Simulation summary

| crystal | symmetry | case | method | remark | result | experiment |
|---|---|---|---|---|---|---|
| Ba4SbI5 | C2/m | - | HSE06 | - | calculated E_gap 2.07 eV | - |
| K3WO3F3 | R3 | - | LDA | - | calculated lowest direct band-gap energy E_dir 4.524 eV | K3WO3F3 (monoclinic, Cm): band gap = 4.3 eV (298 K, minimum energy of interband transitions) |
| B4P3Sb | Amm2 | -0.75% uniaxial strain parallel to [100] | PBEsol | - | atomic volume 13.0 A^3/atom | - |
| FeSi2 | P4/mmm | - | PBEsol | without LO-TO splitting | maximum zone-center phonon frequency (no LO-TO splitting) 554 1/cm | - |
| wurtzite InP | - | +3% [11-20]/[0001] shear strain | r²SCAN+D3(BJ) | - | strain energy 2.003 meV atom⁻¹; tangential stress 0.842 GPa | - |
| LaSrSb2As2 | Amm2 | - | MACE-MPA-0 (machine-learned potential) | without LO-TO splitting | maximum zone-center phonon frequency (no LO-TO splitting) 135 1/cm | - |
| BaAg5 | F-43m | - | PBEsol | - | atomic volume 20.9 A^3/atom | BaAg5 (P6/mmm): volume = 22.42 Å³/atom (diffraction) |
| rock-salt TaC | Fm-3m | - | PBEsol | - | electron-phonon resistivity at 300 K 15.1 μΩ cm | resistivity = 30 μΩ cm (NaCl type) |
| W3MoS5Se3 | P3m1 | +1.6% uniaxial strain along [11-20], other dimensions held | HSE06+D3(BJ) | - | calculated E_gap 0.96 eV | - |
| TiFe4Au | F-43m | - | EAM (force field) | without LO-TO splitting | maximum zone-center phonon frequency (no LO-TO splitting) 427 1/cm | - |
| As4S3O | P1 | - | r²SCAN+D3(BJ) | - | atomic volume 22.3 A^3/atom | - |
| HfTa2TiN2 | Pm | - | HSE06 | - | N(E) within ~0.2 eV of EF 0.207 states/eV per atom | - |
| TiNbWAl | P4mm | - | r2SCAN | - | calculated E_gap 0.00 eV | - |
| CsCl2 | C2/m | - | evGW0@r²SCAN | - | calculated lowest direct band-gap energy E_dir 5.262 eV | - |
| Pt3Cu2 | R-3m | external pressure of 12 GPa | r2SCAN | doubtful: the average over energy may be far from the value at the Fermi level itself, and can even change the other way | N(E) within ~0.2 eV of EF 0.732 states/eV per atom | - |
| BaCa2As2 | P-3m1 | - | revM11 | - | calculated E_gap 6.44 eV | - |
| MgCu2Se2 | P-3m1 | - | r2SCAN | - | atomic volume 17.8 A^3/atom | - |
| TlHSe | I4mm | - | TM | doubtful: it includes the strain energy of another functional's geometry | ΔEf -0.08 eV per atom | - |
| Mo2AlRh | Pmm2 | - | PBEsol | - | wavenumber of the lowest-lying optical phonon at the Brillouin zone centre (negative if imaginary) -39.40 1/cm | - |
| NiAlSb | F-43m | - | HSE06 | - | calculated E_gap 0.00 eV | - |
| In3AlAsSb3 | Amm2 | - | PBEsol | - | G_Hill 23.46 GPa; E_Hill 60.55 GPa; VRH Poisson's ratio 0.290; empirically estimated Vickers hardness 3.543 GPa; vL (polycrystal) 3.855 km/s; transverse elastic wave velocity in the polycrystal 2.096 km/s | - |
| ZnS | P6_3mc | uniaxial strain ∥ [1-100]: +1%, transverse dimensions constant | PBEsol | - | calculated E_gap 2.04 eV | unstrained ZnS (sphalerite, F-43m): band gap = 3.6 eV (at Γ) |
| Cd3ZnS4 | P-43m | - | PBEsol | - | wavenumber of the lowest-lying optical phonon at the Brillouin zone centre (negative if imaginary) 53.37 1/cm; direction-averaged lattice contribution to the thermal conductivity at room temperature 11.34 W/mK; lattice thermal conductivity (κxx + κyy + κzz)/3 at room temperature with one isotope per element 11.98 W/mK | - |
| ThSe2Cl2 | C2/m | (001) biaxial strain, ε = -3% | rVV10 | - | wavenumber of the lowest-lying optical phonon at the Brillouin zone centre (negative if imaginary) 36.92 1/cm | - |
| WRu2Ga | P4/mmm | - | PET-OMat-S (machine-learned potential) | - | atomic volume 14.4 A^3/atom | - |
| GaAl2NP2 | Imm2 | external pressure of 1.5 GPa | r²SCAN0 | - | calculated E_gap 2.28 eV | - |
| K3Na3SbAs2H3 | R3 | - | r²SCAN+D3(BJ)-ATM | doubtful: it includes the strain energy of another functional's geometry | excess enthalpy over a mechanical mixture of P3m1 KNaSbH and P3m1 KNaAsH 2.855 meV atom⁻¹ | - |
| Li2CdSnTe4 | I-42m | - | PET-OMat-S (machine-learned potential) | - | compression modulus 25 GPa | - |
| MgBeSn2P4 | I-4 | - | LDA | - | calculated E_gap 0.99 eV | - |
| Ag2HgPbTe4 | I-42m | - | LDA | - | atomic volume 32.9 A^3/atom | - |
| MoW3 | Immm | (010) biaxial strain, ε∥ = +2%, ε⊥ = 0 | PBEsol | without LO-TO splitting | maximum zone-center phonon frequency (no LO-TO splitting) 233 1/cm | - |
| Cu4Ta3NbO12 | C2 | - | r2SCAN | doubtful | conduction-band effective mass 1.93 m₀ | - |